Simulation summary

Calculations on Sr2TeCl2 [No. 166] (at the lattice parameters of Sr2TeBr2) with rev-vdW-DF2 yield a bulk elastic modulus of 6 GPa.
Calculations on In3PAs2 [No. 44] (biaxially strained by -1.6% in the (001) plane) with r2SCAN meta-GGA yield a lattice parameter along the a axis of 4.205 Å, a unit cell dimension b of 12.61 Å, a lattice parameter c of 6.140 Å, a crystal density of 5.359 g/cm^3, a mean nearest-neighbour distance of 2.576 Å and a shortest bond length from P to its first coordination sphere of 2.549 Å.
Calculations on Ta4CoCu3Al4 [Amm2] (at 10 GPa) with OFR2 yield a computed E_g of 0.0 eV.
With MS-PBEl, we obtain for VMnFeMg [No. 216] (remark: doubtful) a magnetization M of 1.0 μB per atom.
Calculations on CuGa4MnSe8 [No. 160] (biaxially strained by +4.5% in the (0001) plane) with HSE06 hybrid DFT yield a computed E_g of 0.0 eV.
Calculations on WPtNi6 [No. 123] with DFT (PBEsol) yield a mean density of states in a window of roughly ±0.2 eV centred on E_F of 0.782 states/eV per atom.
With HSE06 hybrid DFT, we obtain for ZrIrCuAl [No. 216] a computed E_g of 0.0 eV.
Calculations on W3Pd2 [No. 139] (biaxially strained by +3% in the (110) plane) with EAM (force field) (remark: doubtful: this method may have relaxed the cell to another structure than the given one) yield a strain energy of -3.812 meV per atom and an average in-plane stress (tensile positive) of -15.70 GPa.
With r2SCAN meta-GGA, we obtain for beta-MnB (biaxially strained by +1.5% in the (010) plane) a mean atomic volume of 9 Å³/atom. As measured, unstrained MnB (Pnma) has a volume of 8.59 Å³/atom (300 K, diffraction).
Calculations on UNi2In [Fm-3m] (+1.2% biaxial strain in the (001) plane) with r2SCAN meta-GGA yield a crystal density of 11.63 g/cm^3, a mean nearest-neighbour distance of 2.794 Å, a shortest bond length from Ni to its first coordination sphere of 2.794 Å, a largest Ni–ligand distance in the first coordination shell of 2.794 Å and a strain along the (001) plane normal of -0.998 %.
Calculations on C6H18AlCl3N2 [No. 62] (+2% strain applied along the [100] axis) with rVV10 yield a mean atomic volume of 10 Å³/atom. In experiments on unstrained C6H18AlCl3N2 (Pnma), the volume is 10.38 Å³/atom (203 K, diffraction).
With vdW-DF-C09, we obtain for InBSbAs [No. 25] a mean density of states in a window of roughly ±0.4 eV centred on E_F of 0.171 states/eV per atom.
Calculations on ordered Ta0.5Nb0.5N [No. 6] (42% unlike-species pairs, Pm ordering) with SevenNet-0 (machine-learned potential) yield a G_VRH of 78.30 GPa, a Young's modulus E in the Hill approximation of 215.1 GPa, a max. Γ phonon freq. (computed cell) of 601.4 1/cm, a configurational energy relative to the ordered Pmm2 structure containing 25% unlike pairs of 2.721 meV per atom, a Poisson's ratio (Hill) of 0.374 and a longitudinal wave speed c_L in a polycrystal of 6.014 km s⁻¹.
With rVV10, we obtain for CO2 [No. 12] a computed smallest direct gap of 6.328 eV.
Calculations on V3Co7 [No. 12] (biaxially strained by +1% in the (100) plane) with r2SCAN meta-GGA yield a mean atomic volume of 11 Å³/atom.
Calculations on Hg3Zn3SSe5 [No. 156] (at the lattice parameters of Hg3Cd3SSe5) with DFT (PBEsol) yield a mean nearest-neighbour distance of 2.587 Å and an average distance from the Zn site to its 4 nearest neighbors of 2.583 Å.
With HISS, we obtain for C6H6S6 [No. 14] (external pressure of 4.5 GPa) a computed smallest direct gap of 3.771 eV.
Calculations on GaBN2 [No. 156] (biaxially strained by -2% in the (0001) plane) with DFT (PBEsol) yield a minimum optical phonon frequency ω_min at the Γ point (imaginary modes negative) of 260.9 1/cm, a mean electronic dielectric constant ε_∞ of 5.482, a polarization-averaged long-wavelength refractive index of 2.341 and a n_e − n_o of 0.137.
Calculations on chalcopyrite CdSiAs2 [No. 122] (-1% strain applied along the [001] axis) with DFT (PBEsol) yield a mean atomic volume of 24 Å³/atom.
Calculations on Ca3Sc2O6 [No. 139] with DFT (PBEsol) yield a hole conductivity effective mass (directional harmonic mean) of 1.210 mₑ.
With GLLB-SC, we obtain for GaCl3 [P21/c] (at 8 GPa) a computed E_g of 5.1 eV.
Calculations on BaAu2VSe4 [No. 23] (alternating spin-up and spin-down (001) planes) with HSE06 hybrid DFT (remark: doubtful: it includes the strain energy of another functional's geometry) yield an energy difference E − E_FM (reference initialized as FM) of -5.36 meV per V atom.
Calculations on Zr2TiVS8 [P-3m1] (at 1 GPa) with DFT-LDA yield a largest single-site spin moment (m_max) of 1.027 Bohr magnetons.
Calculations on MnCo4Al2Cd [No. 47] with PET-OMat-S (machine-learned potential) yield a formation enthalpy of -0.2 eV per atom.
Calculations on VCoGe [No. 215] with DFT (PBEsol) yield a formation enthalpy of -0.2 eV per atom.
Calculations on CaLiGe [No. 194] with r2SCAN meta-GGA (remark: doubtful) yield a mean atomic volume of 21 Å³/atom.
With PET-OMat-S (machine-learned potential), we obtain for CaNbO2 [No. 166] a mean atomic volume of 12 Å³/atom.
With DFT-LDA, we obtain for CO14 [No. 166] a m_e* of 1.99 mₑ.
With RPA@PBEsol, we obtain for FeSe [P63/mmc] (remark: doubtful: it includes the strain energy of another functional's geometry) a formation enthalpy of -0.1 eV per atom. As measured, FeSe (P63/mmc) has a formation enthalpy of -75 kJ/mol, or -0.39 eV/atom (NiAs type, 298 K).
Calculations on TiVB6 [No. 8] with HSE06 hybrid DFT yield a formation enthalpy of -0.6 eV per atom.
Calculations on PbTe2 [No. 140] with DFT (PBEsol) yield a mean density of states in a window of roughly ±0.2 eV centred on E_F of 0.173 states/eV per atom, a G_VRH of 17.62 GPa, a Young's modulus E in the Hill approximation of 46.71 GPa, a C11 of 63.72 GPa, a C12 of 48.48 GPa and a C13 of 32.64 GPa.
With r2SCAN meta-GGA, we obtain for Pb2SnCd2Se5 [No. 107] a mean atomic volume of 27 Å³/atom.